Calculated properties

DFT (r2SCAN) gives orthorhombic Hf7 Mn1 O32 Zr8 [Fmm2] a formation energy from the elements of -3.60 eV per atom. DFT (r2SCAN) predicts that rhombohedral Mn3 S6 W1 [R3] has a formation energy from the elements of -0.79 eV per atom. hybrid DFT (HSE06) gives rhombohedral Ag2 C2 O6 Zn1 [R-3] a formation energy from the elements of -1.09 eV per atom. DFT (r2SCAN) predicts that Ag16Mg7InO32 [I-4] has a formation energy from the elements of -0.84 eV per atom. DFT (r2SCAN) gives cubic Ca3 N2 [Ia-3] (no spin) a formation energy from the elements of -0.96 eV per atom. In the lab, Ca3 N2 (Ia-3) shows a formation enthalpy of -103.2 kcal/mol. r2SCANh gives Lu15InO16Se8 [Cm] a formation energy from the elements of -3.25 eV per atom. DFT (r2SCAN) predicts that Fe3Co [P4/mmm] has a formation energy from the elements of -0.13 eV per atom. PBE0 predicts that InVO4 [Cmcm] has a formation energy from the elements of -2.15 eV per atom. DFT (r2SCAN) predicts that trigonal Be35 O36 Re1 [P3m1] has a formation energy from the elements of -2.81 eV per atom. r2SCAN+rVV10 gives monoclinic Br1 Cr1 Ho1 O4 [C2/m] a formation energy from the elements of -2.48 eV per atom. DFT (r2SCAN) predicts that cubic Hf4 Ni1 Rh1 [F-43m] has a formation energy from the elements of -0.49 eV per atom. r2SCAN+rVV10 predicts that monoclinic Bi1 In1 Pb3 [P21/m] has a formation energy from the elements of 0.03 eV per atom. DFT (PBEsol) predicts that orthorhombic N2 Ta1 Y1 [Pnma] has a formation energy from the elements of -1.61 eV per atom. r2SCAN+rVV10 predicts that monoclinic Ba2 Se4 Si1 [P21/m] has a formation energy from the elements of -1.72 eV per atom. DFT (r2SCAN) gives trigonal C37 Hf6 Nb30 [P-31m] (no spin) a formation energy from the elements of -0.63 eV per atom. r2SCAN+rVV10 gives orthorhombic Ag1 Cl5 Na4 [Immm] a formation energy from the elements of -1.85 eV per atom. DFT (r2SCAN) gives rhombohedral Ba3 Co8 O17 Rh2 [R-3m] a formation energy from the elements of -1.59 eV per atom. DFT (r2SCAN) gives monoclinic Bi1 Mg2 O4 [C2/m] a formation energy from the elements of -2.04 eV per atom. DFT (r2SCAN) predicts that monoclinic Al11 La1 Mn1 [C2/m] has a formation energy from the elements of -0.21 eV per atom. DFT (r2SCAN) predicts that BeRe2O8 [P-4m2] (no spin) has a formation energy from the elements of -1.87 eV per atom. DFT (r2SCAN) predicts that hexagonal Pt3 Zr5 [P63/mcm] has a formation energy from the elements of -0.90 eV per atom. r2SCAN+U gives orthorhombic Ba1 Ca1 O7 V2 [Pnma] a formation energy from the elements of -2.94 eV per atom. r2SCAN+rVV10 predicts that rhombohedral Cd1 Cl6 Rb4 [R-3c] has a formation energy from the elements of -2.09 eV per atom. As measured, it has a formation enthalpy of -2180 kJ/mol (by solution calorimetry). r2SCAN+rVV10 gives tetragonal As1 Ba4 Bi1 O1 [I4mm] a formation energy from the elements of -1.77 eV per atom.